DFT results

Within GGA-PBE, InI [Cmcm] is found to have an electronic permittivity of 8.34. Experiment gives it an electronic permittivity of 7.7.
cubic scandium(III) oxide was studied in r²SCAN, where its electronic permittivity equals 4.26. When it is measured, the electronic permittivity is 4 (square of refractive index).
muriate of potash (KCl) was studied in B3LYP, where its electronic permittivity equals 2.18. Experimentally, it has an electronic permittivity of 2.1 (NaCl type, infrared reflectivity oscillator fit).
bismuth oxyselenide (Bi$_{2}$O$_{2}$Se) [I4/mmm] was studied in DFT-LDA, where its electronic permittivity equals 12.9. Measurements on it find an electronic permittivity of 13.3 (single crystal, in the basal plane, infrared reflectivity fit).
rock salt lead(II) telluride [Fm$\bar{3}$m] (on the r2SCAN+rVV10 structure) was studied in r²SCAN, where its electronic permittivity equals 23.5. Experiment gives it an electronic permittivity of 32.8.
Within r²SCAN, CaTa2O6 [Pnma] (on the r2SCAN+rVV10 structure) is found to have an electronic permittivity of 4.57.
Within GGA-PBE, zabuyelite (dilithium carbonate) [C2/c] is found to have an electronic permittivity of 2.38.
Within revPBE, rutile titania [P4$_{2}$/mnm] is found to have an electronic permittivity of 7.82. In experiments on it, the electronic permittivity is 7.3 (rutile, square of refractive index).
α-caesium chloride was studied in r2SCAN0, where its electronic permittivity equals 2.63. Experimentally, it has an electronic permittivity of 2.6 (square of refractive index).
Within PBE0, stibiocolumbite (NbSbO$_{4}$) is found to have an electronic permittivity of 5.03.
Within HSE, perovskite KMgF3 [Pm-3m] is found to have an electronic permittivity of 1.98. Experimentally, KMgF3 (Pm-3m) has an electronic permittivity of 1.85 (single crystal, infrared reflectivity at room temperature).
Within PBE+D3, Ba2TbNbO6 [I4/m] is found to have an electronic permittivity of 4.84.
catangasite (Ca$_{3}$Ga$_{3}$TaSi$_{2}$O$_{14}$) [P321] was studied in BLYP, where its electronic permittivity equals 3.44.
Within r2SCAN with independent particles and HSE06's gap, rock salt lithium bromide (on the r2SCAN structure) is found to have an electronic permittivity of 3.31. Experimentally, it has an electronic permittivity of 3.16 (293 K).
naquite (iron monosilicide) was studied in r2SCAN+D3, where its electronic permittivity equals 31.8. In experiments on it, the electronic permittivity is 200 (cubic B20, single crystal, FTIR reflectivity).
indium(III) phosphide (InP) (on the r2SCAN+rVV10 structure) was studied in r2SCAN with spin-orbit coupling (remark: by independent particles and with the shift to HSE06's gap), where its electronic permittivity equals 9.07. Measurements on it find an electronic permittivity of 9.61 (zincblende, from oscillator fit, infrared reflectance).